Simulation summary

Cd2AsCl(11-20) (P3m1), t_film = 6.7 Å; DFT (PBEsol); theoretical Eg^dir 0.987 eV
SnMg2O4(010) (Pbam), t_film = 14.7 Å; PBE0@PBE; theoretical Eg^dir 5.531 eV
β-Ga2O3 (C2/m); DFT (PBEsol); theoretical Eg^dir 2.241 eV [experimental value: smallest direct gap = 4.9 eV (β, ARPES)]
ordered Sn0.25Si0.25Ge0.5(11-20) (R3m), H-terminated 4.1 Å slab; DFT (PBEsol); theoretical Eg^dir 1.946 eV
CuPt-ordered In0.5Al0.5P(11-20) (R3m), t_film = 10.1 Å; HSE06@PBE; theoretical Eg^dir 2.131 eV [experimental value: In0.5Al0.5P (alloy, F-43m): smallest direct gap = 2.61 eV (film, 6e+17 carriers per cm³, p-type cladding layer in laser structure, photoreflectance)]
MgHgZnTe3 (P3m1), (11-20) surface, 11.2 Å film; DFT (r2SCAN); theoretical Eg^dir 1.585 eV
zinc-blende ZnO(110), t_film = 8.2 Å; PBE0@PBE; theoretical Eg^dir 3.550 eV [experimental value: bulk ZnO (zinc blende, F-43m): band gap = 3.27 eV]
WO2 (P6_3/mmc), isolated sheet, 3-layer; DFT-LDA; theoretical Eg^dir 1.583 eV
BiNaS2(11-20) (R-3m), t_film = 4.0 Å; HSE06@PBE; theoretical Eg^dir 3.346 eV [experimental value: BiNaS2 (alloy, Fm-3m): band gap = 1.4 eV (nanostructure, optical absorption)]
Ge5SiP6 (Cm); DFT-LDA; theoretical Eg^dir 0.421 eV
NbAlO4 (Cmmm); hybrid DFT (HSE06); theoretical Eg^dir 2.878 eV
ordered SnS0.75Se0.25 (Pm); rev-vdW-DF2; theoretical Eg^dir 0.890 eV [experimental value: SnS0.75Se0.25 (alloy, orthorhombic, Pnma): smallest direct gap = 1.2 eV (film, UV-Vis transmission)]
Pb3C2Ge(11-20) (P3m1), t_film = 5.9 Å; DFT (PBEsol); theoretical Eg^dir 0.398 eV
BiSbSeTe2 (P2_1/m), isolated sheet, 2-layer; HSEsol; theoretical Eg^dir 0.854 eV
3C-SiC(110), H-terminated 12.4 Å slab; DFT (r2SCAN); theoretical Eg^dir 2.220 eV [experimental value: bulk SiC (3C, F-43m): smallest direct gap = 6.0 eV (298 K)]
2H-SnS2 (P-3m1), isolated sheet, 2-layer; hybrid DFT (HSE06); theoretical Eg^dir 2.592 eV [experimental value: bulk SnS2 (CdI2 type, P-3m1): smallest direct gap = 2.88 eV (single crystal, forbidden direct transitions, optical absorption)]
MoSSe (P63mc), sheet, 1 layer; HSE06@PBE; theoretical Eg^dir 2.311 eV
zinc-blende InP(110) (F-43m), t_film = 4.2 Å; HSE06@PBE; theoretical Eg^dir 2.526 eV [experimental value: bulk InP (zincblende, F-43m): band gap = 1.34 eV (300 K, direct)]
ordered In0.5Ga0.5Se (P6_3mc), isolated sheet, layer number N = 1; DFT-LDA; theoretical Eg^dir 1.473 eV
ordered Ge0.5SiSn0.5C(100) (I-4m2), t_film = 3.5 Å; DFT (PBEsol); theoretical Eg^dir 0.217 eV
thortveitite-type In2Ge2O7(110), t_film = 10.6 Å; DFT (PBE); theoretical Eg^dir 1.688 eV [experimental value: bulk In2Ge2O7 (C2/m): band gap = 4.43 eV]
ordered In0.25Al0.5Ga0.25As0.75Sb0.25(010) (Cm), t_film = 6.2 Å; PBE0@PBE; theoretical Eg^dir 1.742 eV
rock-salt LiCl (Fm-3m); HSE06@PBE; theoretical Eg^dir 7.764 eV [experimental value: band gap = 9.4 eV]
ScHO2 (Cmc2_1), isolated sheet, 3-layer; LAK; theoretical Eg^dir 4.812 eV
BaLiTeF (P4/nmm), (100) surface, 8.9 Å film; PBE0@PBE; theoretical Eg^dir 3.382 eV
gamma-P3N5(100), t_film = 5.2 Å; LAK; theoretical Eg^dir 2.407 eV
NbYO4(001) (P2/c), t_film = 10.5 Å; DFT (PBEsol); theoretical Eg^dir 3.562 eV [experimental value: NbYO4 (C2/c): optical gap = 4.4 eV (at an unstated temperature, from Tauc plots of transmittance, on a single crystal)]
BaCP2(10-10) (R-3m), t_film = 4.5 Å; HSE06@PBE; theoretical Eg^dir 1.956 eV
WZ AlAs; DFT (PBEsol); theoretical Eg^dir 1.590 eV [experimental value: AlAs (F-43m): smallest direct gap = 2.9 eV (300 K)]
Sc3AlN4 (R-3m); HSEsol; theoretical Eg^dir 2.607 eV
GaIn2AsSb2(010) (Imm2), t_film = 19.9 Å; DFT (r2SCAN) (remark: doubtful: the gap is so narrow that the bands may be crossed or inverted); theoretical Eg^dir 0.128 eV
ordered WSe1.5S0.5 (Cm); HSE06@PBE; theoretical Eg^dir 1.876 eV